First-principles data

## TaSn2Se6 (space group C2/m)
HSE06+D3(BJ) results
remark: doubtful: it includes the strain energy of another functional's geometry
formation energy: -0.5 eV/atom

## Fe7Pt (space group Pmmm), on the lattice of Fe7Ni
DFT-PBEsol results
bulk modulus: 256 GPa

## xenon (Xe) (space group Fm3̄m, No. 225)
r2SCAN+D3(BJ) results
median energy of the optical transitions: 10.77 eV

## Rh₂FeHf₃ (space group P4/mmm, No. 123), (001) plane strained biaxially by +2.4%
MS2 results
density of states within about 0.2 eV of the Fermi level: 0.701 states/eV per atom
spin polarisation near the Fermi level: 24.31 %
largest spin moment on one atom: 1.157 μB

## cesium nickel bromide (CsNiBr₃) (space group P6₃/mmc, No. 194)
mBEEF results
remark: doubtful: it includes the strain energy of another functional's geometry
formation energy: -1.3 eV/atom

## Ge2ZrSnO6 (space group P4/mmm)
DFT-PBEsol results
extinction coefficient at 193 nm: 1.741

## Hf5Al2N3 (space group R-3m)
DFT-HSE06 results
density of states within about 0.2 eV of the Fermi level: 0.265 states/eV per atom

## Cd2HfZrN4 (space group Imma), Imma order with 46% unlike pairs
HISS+SOC results
computed band gap: 2.8 eV

## ZrSnPtS6 (space group P3m1), -0.5% biaxial strain in the (0001) plane
HSE06+D3 results
mean electron effective mass: 0.59 m_e

## SrLi₄As₂ (space group R3̄m, No. 166)
DFT-PBEsol results
volume: 19 Å³/atom

## Cu₃Co (space group Pm3̄m, No. 221), ↑↑↓↓ spin order
WC results
largest spin moment on one atom: 1.329 μB
energy relative to the parallel start: 28.07 meV per Co atom

## CaSr₂Cl₆ (space group C2/m, No. 12)
DFT-r2SCAN results
onset of strong absorption (10 per μm): 6.452 eV
reflectance at 589 nm: 7.575 %
refractive index at 589 nm: 1.760
extinction coefficient at 589 nm: 0.000
refractive index at 193 nm: 2.374
extinction coefficient at 193 nm: 0.133

## RhNiMnTa (space group I4̄m2, No. 119)
PBEsol+SOC results
density of states within about 0.4 eV of the Fermi level: 0.838 states/eV per atom
largest spin moment on one atom: 2.392 μB
largest orbital moment on one atom, in size: 0.034 μB

## Mo₃As (space group Pm3̄n, No. 223)
SOGGA results
formation energy: -0.1 eV/atom

## Ge3SSe2Te3 (space group P3m1)
r2SCAN+rVV10 results
density of states within about 0.2 eV of the Fermi level: 0.484 states/eV per atom

## C18H24N2O4 (space group P-1), at 2 GPa
DFT (LDA) results
remark: doubtful
mean electron effective mass: 1.04 m_e

## alpha-tungsten hexachloride, 1.5 GPa
r2SCAN+D3(BJ) results
computed band gap: 1.8 eV

## CoNi (space group C2/m)
DFT-PBEsol results
net magnetic moment: 1.2 μB/atom
lab value: CoNi (alloy, Fm-3m): saturation moment per atom = 1.235 μB (magnetic induction)

## NiTiSrAs₂ (space group I4̄m2, No. 119)
DFT-r2SCAN results
lowest optical phonon at the zone centre (negative if imaginary): 85.80 cm⁻¹

## GaCd₂CuS₄ (space group I4̄2m, No. 121), uniaxial [001] strain of -0.5%
DFT-PBEsol results
mean electron effective mass: 0.10 m_e

## Fe₃Pt₂Co₃ (space group R3̄m, No. 166)
AM05 results
remark: doubtful: it includes the strain energy of another functional's geometry
formation energy: 0.1 eV/atom

## Ga6AsP5 (space group C222)
DFT-PBEsol results
volume: 20 Å³/atom

## Al₃CuSc₂ (space group P3m1, No. 156)
N12 results
formation energy: -0.4 eV/atom

## SnAg₃Pt₄ (space group I4/mmm, No. 139), (110) plane strained biaxially by -2.4%
AM05 results
remark: doubtful: the k-mesh, or the interpolation on it, may be too coarse
density of states within about 0.2 eV of the Fermi level: 0.349 states/eV per atom

## Ni2Co3 (space group I4/mmm), on the lattice of Rh2Co3
PBEsol+DMFT results
largest lasting moment of a d shell in the paramagnet: 1.272 μB
largest instantaneous moment of a d shell: 1.770 μB
mass enhancement of the quasiparticles: 3.369

## C₂H₇N₃O₂ (space group P1̄, No. 2), (010) plane strained biaxially by -1.2%
DFT-r2SCAN results
hole mass (harmonic mean over directions): 3.481 m_e

## CuNiLaNaAs₂ (space group P6̄m2, No. 187), (0001) plane strained biaxially by -0.8%
DFT-r2SCAN results
lattice constant a: 4.063 Å
lattice constant c: 16.89 Å
density: 5.968 g/cm³
mean distance to the nearest neighbour: 2.588 Å
shortest distance from La to its first shell of neighbours: 3.038 Å
longest distance from La to its first shell of neighbours: 3.266 Å

## Ni₃MnSc₂ (space group Cmmm, No. 65), uniaxial [001] strain of +1.6%
DFT-PBEsol results
density of states within about 0.2 eV of the Fermi level: 0.725 states/eV per atom
spin polarisation near the Fermi level: -27.05 %
largest spin moment on one atom: 3.319 μB
energy relative to the unstrained cell: 0.931 meV/atom
uniaxial stress, positive in tension: 1.375 GPa

## lithium bismuthate (LiBiO₃) (space group R3c, No. 161)
DFT-PBEsol results
bulk modulus: 97 GPa

## AlGaSe₂ (space group P6̄m2, No. 187)
PET-OMAD-S+D3(BJ) (machine-learned potential) results
formation energy: -0.6 eV/atom

## BaVO3 (space group Pm-3m), +3% uniaxial strain along [111]
DFT-PBEsol results
remark: doubtful
largest spin moment on one atom: 0.279 μB

## GaInN2 (space group P-3m1)
HSE06+D3 results
computed smallest direct gap: 1.934 eV
lab value: In0.5Ga0.5N (alloy, wurtzite, P63mc): band gap = 1.75 eV (film, 295 K, optical absorption)